DFT-LDA predicts that orthorhombic TiNiSi (Pnma) has a volume per atom of 12.4 A^3/atom. Experiment gives it a volume of 13.19 Å³/atom (diffraction).
GGA-PBEsol gives SiSn (Fm-3m) a volume per atom of 21.7 A^3/atom.